Computed values

Calculations on BaGaH5 (space group P2_1, #4) with DFT-r2SCAN yield a heat of formation of -0.3 eV per atom.
With DFT-r2SCAN, we obtain for MgScAl3SiN6 (space group P2_1, #4) a heat of formation of -1.6 eV per atom.
With r2SCAN+rVV10, we obtain for KLiHfS3 (space group Cmcm, #63) a heat of formation of -1.7 eV per atom.
With DFT-PBEsol, we obtain for Sc3Sb (space group Pm-3m, #221) a heat of formation of -0.5 eV per atom.
With DFT-r2SCAN, we obtain for BiGaO3 (space group Pmc21) a heat of formation of -1.6 eV per atom.
Calculations on Rb3YF6 (space group R3) with DFT-r2SCAN yield a heat of formation of -3.6 eV per atom.
Calculations on K3Si3B2O10Cl (space group P1, #1) with DFT-r2SCAN yield a heat of formation of -2.7 eV per atom.
Calculations on germanium monoselenide (space group Pnma, #62) with r2SCAN+D4 yield a heat of formation of -0.2 eV per atom.
Calculations on Li2SrTa2O7 (space group I4/mmm) with DFT-r2SCAN yield a heat of formation of -3.0 eV per atom.
With r2SCAN+rVV10, we obtain for H2OF3 (space group P2, #3) a heat of formation of -1.1 eV per atom.
With DFT-r2SCAN, we obtain for Rb3CrN3 (space group Cmcm, #63) a heat of formation of -0.3 eV per atom.
With r2SCAN+rVV10, we obtain for Ra2NI (space group P-3m1, #164) a heat of formation of -1.1 eV per atom.
With DFT-r2SCAN, we obtain for ZrAsS (space group P4/nmm) a heat of formation of -1.3 eV per atom.
Calculations on TiTaB4 (space group P6/mmm, #191) with DFT-r2SCAN yield a heat of formation of -0.9 eV per atom.
With DFT-r2SCAN, we obtain for LiTa3Au2H4 (space group P4/mmm, #123) a heat of formation of -0.1 eV per atom.
With DFT-r2SCAN, we obtain for Tl3(TeO3)F (space group R3, #146) a heat of formation of -1.2 eV per atom.
With DFT-r2SCAN, we obtain for Ge2TeO6 (space group P-31m, #162) a heat of formation of -1.5 eV per atom.
Calculations on Li7Sn2 (space group Cmmm) with DFT-r2SCAN yield a heat of formation of -0.4 eV per atom. When Li7Sn2 (Cmmm) is measured, the formation enthalpy is -366.3 kJ/mol (powder, 298 K).
With DFT-r2SCAN, we obtain for ThRu2 (space group Fd-3m, #227) a heat of formation of -0.3 eV per atom. In the lab, it shows a formation enthalpy of -86.69 kJ/mol, or -0.2995 eV/atom (high-temperature direct synthesis calorimetry).
With r2SCAN+D4, we obtain for LiAuC2 (space group P-6m2) a heat of formation of 0.2 eV per atom.
With DFT-PBEsol, we obtain for Th4SbTe3 (space group Pm-3m, #221) a heat of formation of -1.0 eV per atom.
Calculations on Li2Be2O3 (space group C2/m) with DFT-PBEsol yield a heat of formation of -2.4 eV per atom.
Calculations on thallium(I) orthovanadate (space group Imm2, #44) with r2SCAN+rVV10 yield a heat of formation of -1.7 eV per atom.
Calculations on LiMnS2 (space group Pnnm, #58) with DFT-r2SCAN yield a heat of formation of -1.2 eV per atom.
Calculations on Be10P2Se7 (space group I-4m2) with r2SCAN+rVV10 yield a heat of formation of -0.8 eV per atom.
With DFT-r2SCAN, we obtain for bismuth niobate (space group C2/c, #15) a heat of formation of -2.3 eV per atom.
With DFT-r2SCAN, we obtain for ThCl (space group R-3m) a heat of formation of -1.4 eV per atom.
With r2SCAN+rVV10, we obtain for Cs2InCl4 (space group C2/m, #12) a heat of formation of -1.9 eV per atom.
Calculations on CsPbClF2 (space group P3m1, #156) with DFT-PBEsol yield a heat of formation of -2.2 eV per atom.
With DFT-PBEsol, we obtain for CaPtBi (space group F-43m, #216) a heat of formation of -0.7 eV per atom.
Calculations on La5MgPtCu (space group Amm2) with DFT-PBE yield a heat of formation of -0.3 eV per atom.
Calculations on yttrium fluoroselenide (space group P-6m2, #187) with DFT-HSE06 yield a heat of formation of -3.1 eV per atom.